First-principles data

Within HSE06+D3(BJ), monoclinic S2 Sb3 Sc1 Se2 Te2 (space group Cm) is found to have a calculated band-gap energy of 0.82 eV.

orthorhombic Co1 Mn1 V6 (space group Cmmm) (-0.75% biaxial strain parallel to (010)) was studied in DFT (PBEsol), where its cell volume per atom equals 11.9 A^3/atom.

Ga2Mg5Bi (space group I4/mmm) (+1.6% biaxial strain in the (001) plane) was studied in DFT (PBEsol), where its cell volume per atom equals 21.8 A^3/atom.

Within r2SCAN meta-GGA, rhombohedral magnesium metagermanate (space group R3) (R3 ordering, 88% unlike pairs) is found to have a heat of formation of -2.32 eV atom⁻¹. When MgGeO3 (phase not stated) is measured, the formation enthalpy is -1208.3 kJ/mol (298 K).

Within rigid-ion Morse (force field), tetragonal germania is found to have an elastic constant C<sub>44</sub> of 168.9 GPa, a ν (Hill average) of 0.256, a longitudinal wave velocity of the polycrystalline aggregate of 9.015 km s⁻¹, a speed of sound (shear waves, polycrystal) of 5.164 km s⁻¹ and a Debye temperature from elastic constants of 809.3 K. When it is measured, the C44 is 161.5 GPa (single crystal, ultrasonics), the Poisson's ratio is 0.256 (rutile, 293 K, Hill average of single-crystal elastic constants, ultrasonic pulse), the longitudinal speed of sound is 8.56 km/s (rutile, 293 K, Hill average of single-crystal elastic constants, ultrasonic pulse), the transverse speed of sound is 4.9 km/s (rutile, 298 K) and the Debye temperature is 870 K (tetragonal).

Within PBE0, LiCd2AlTe4 (space group I-42m) is found to have a calculated band-gap energy of 3.00 eV.

trigonal Cr3 Mo4 Nb2 (space group P-3m1) was studied in HISS, where its cell volume per atom equals 14.5 A^3/atom.

tetragonal Ni1 Pd3 Zn2 (space group P4/mmm) was studied in DFT (PBEsol) (remark: without LO-TO splitting), where its maximum zone-center phonon frequency (no LO-TO splitting) equals 224 cm^-1.

monoclinic Al4 Ni7 Pd1 (space group Pm) was studied in DFT (PBEsol), where its cell volume per atom equals 11.6 A^3/atom.

trigonal Al1 As1 In2 N2 (space group P3m1) (+2% biaxial strain parallel to (0001)) was studied in GAM (remark: doubtful), where its strain energy per atom equals 6.364 meV atom⁻¹.

Within r2SCAN meta-GGA, orthorhombic chlorine (space group Cmce) (at 1.5 GPa) is found to have a calculated band-gap energy of 2.97 eV.

triclinic S5 Ta1 V1 (space group P-1) was studied in PET-OMAD-S (machine-learned potential), where its B<sub>0</sub> equals 54 GPa.